Within optB86b-vdW, a (001) thin film of Cd (thickness ~11 Å, Mn replacing the outermost Cd atoms) is found to have a magnetization M of 1.66 μ_B/atom.
A 2D slab of molysite (FeCl3) (R-3, no. 148) (2 ML) was studied in LDA (remark: not the ground state), where its magnetization M equals 1.21 μ_B/atom.
The (001) surface of MnTe2 (Pa-3) (12.8 Å film) was studied in PBE, where its magnetization M equals 1.10 μ_B/atom.
Within PBE+U, the (010) face of VLi2O3 (Cc, no. 9) (4.2 Å thick film) is found to have a magnetization M of 0.17 μ_B/atom.
The (001) face of NiCoFe (P2/m, no. 10) (18.2 Å thick film) was studied in PBE, where its magnetization M equals 1.69 μ_B/atom.
Within r2SCAN, TiClF (P63/mmc, no. 194) is found to have a magnetization M of 0.41 μ_B/atom.
A 2D slab of Al2CrMnO4Cl4 (Fmm2, no. 42) (2 ML) was studied in vdW-DF-cx, where its magnetization M equals 0.58 μ_B/atom.
Within PBE, the (11-20) surface of Mn2SbBi (P-6m2) (4.2 Å film) is found to have a magnetization M of 1.62 μ_B/atom.
Within PBEsol, the (110) face of NiPtFe2 (Pmmm, no. 47) (8.5 Å thick film) is found to have a magnetization M of 1.66 μ_B/atom.
Within r2SCAN, L10 FeNi is found to have a magnetization M of 1.72 μ_B/atom. Experiment gives Fe0.5Ni0.5 (alloy, Fm-3m) a saturation moment per atom of 1.65 μB (magnetisation).
The (110) face of NiCoMn2 (P4/mmm, no. 123) (6.1 Å thick film) was studied in PW91, where its magnetization M equals 2.10 μ_B/atom.
Within PBE, Fe3Co (Cmmm) is found to have a magnetization M of 2.30 μ_B/atom. When Fe3Co (phase not stated) is measured, the saturation moment per atom is 2.5 μB (approximate peak value of Fe-Co alloys near this composition).